r²SCAN gives thortveitite-type Cd₂V₂O₇ a lattice constant a of 7.058 Å, a b-axis length of 9.063 Å, a c-axis lattice parameter of 5.005 Å, a ρ of 4.669 g/cm3, a mean nearest-neighbour distance of 1.808 Å and a conventional-cell β of 102.9 deg. In the lab, it shows a = 7.088, b = 9.091, c = 4.963 Å (on the paper's own axes).

r²SCAN predicts that ordered Cd₀.₅Hg₀.₅Te (P-4m2) (at 4 gigapascals) (remark: without LO-TO splitting) has a highest Γ-point phonon frequency of 168 cm-1.

PBEsol gives TlLuS₂ (R-3m) a V/N of 24.0 Å3/atom.

rev-vdW-DF2 predicts that NbW₃Te₈ (Pm) has a formation energy per atom of -0.17 eV atom⁻¹.

LDA predicts that a 2D sheet of SnS has an electron affinity (EA) of 3.47 eV.

PBE predicts that MnFePtNi (Pmm2) ((001) in-plane biaxial strain of -0.5%) has a magnetic moment of 0.00 μB/atom.

rVV10 gives SbNiS₃ (C2/m) a minimum distance from S to its nearest neighbors of 2.337 Å and a maximum distance from S to its first-shell neighbors of 2.569 Å.

PBEsol predicts that LaFe5 (P6/mmm) has a magnetic moment of 1.60 μB/atom.